DFT results

r²SCAN run on Li2AlRhS4 (lithium aluminum rhodium sulfide) in P21/m, No. 11 finished: volume = 17.0 Å³ per atom
r²SCAN run on intermetallic Ti2Ni3 in I4/mmm, No. 139 finished: volume = 12.6 Å³ per atom
r2SCAN+rVV10 run on Cs2In3Br9 (cesium indium bromide) in R3m, No. 160 finished: volume = 33.9 Å³ per atom
HSE06 run on LiBeSb (lithium beryllium antimonide) in P63mc, No. 186 finished: volume = 16.7 Å³ per atom [experimental value: volume = 16.78 Å³/atom (diffraction)]
r2SCAN+U run on MnFeNbO6 (manganese iron niobium oxide) in Pna21, No. 33 finished: volume = 11.6 Å³ per atom
r²SCAN run on ZrSe2S in P21/m, No. 11 finished: volume = 23.6 Å³ per atom
r²SCAN run on UCoB4 in Pbam finished: volume = 9.6 Å³ per atom
r2SCAN+rVV10 run on Li6Ge2C6Te5 in R-3m, No. 166 finished: volume = 18.8 Å³ per atom